Simulation summary

1. KRhTe2 [P-3m1]: DFT-HSE06 volumetric mass density 5.883 g/cc, mean distance to the closest neighbouring atom 2.890 Å, lattice parameter a 4.077 Å, c-axis length 7.790 Å, mean distance between the tellurium site and the 3 closest atoms 2.683 Å
2. Ca2ZnO2ClBr [I4mm]: DFT-PBEsol bulk modulus B 50 GPa
3. BaLaFeO4 [I4mm]: DFT-PBEsol (remark: doubtful) lowest zone-center optical phonon frequency (negative if imaginary) 95.74 cm^-1
4. Cl [I4/m]: r2SCAN+rVV10 cell volume per atom 29 Å3/atom [expt.: Cl (Cmce): volume 28.86 Å³/atom (113 K, diffraction)]
5. LaHfAs [P4/nmm]: PET-MAD-S 1.6 (machine-learned potential) second-order elastic constant C44 33.90 GPa, ν (Hill average) 0.283, polycrystalline P-wave velocity 3.525 km/s, transverse acoustic velocity v_T in polycrystalline form 1.938 km/s, Debye temperature (elastic) 222.1 K
6. Ti2InC [P63/mmc]: DFT-r2SCAN (remark: without LO-TO splitting) highest optical phonon frequency at Γ 632 cm^-1
7. LiSnNO [R3m]: DFT-PBEsol second-order elastic constant C13 35.73 GPa, second-order elastic constant C33 111.0 GPa, second-order elastic constant C44 26.82 GPa, ν (Hill average) 0.291, polycrystalline P-wave velocity 5.338 km/s, transverse acoustic velocity v_T in polycrystalline form 2.897 km/s
8. Ca2MgAsSb [Cmc21]: r2SCAN+rVV10 calculated smallest valence-to-conduction band gap at the same k-point 1.499 eV
9. MgNi2In [P6_3/mmc]: TPSS calculated band gap 0.0 eV
10. Ta2NbC2Si [I4mm]: DFT-r2SCAN lowest zone-center optical phonon frequency (negative if imaginary) 91.90 cm^-1
11. InGaPSb [P3m1], +2.25% shear strain between [0001] and [1-100]: HISS calculated band gap 0.9 eV
12. rock-salt TaC: DFT-r2SCAN lattice parameter a 4.462 Å, volumetric mass density 14.42 g/cc, mean distance to the closest neighbouring atom 2.231 Å [expt.: a = 4.451 Å (B1), density 14.3 g/cm³ (face-centred cubic)]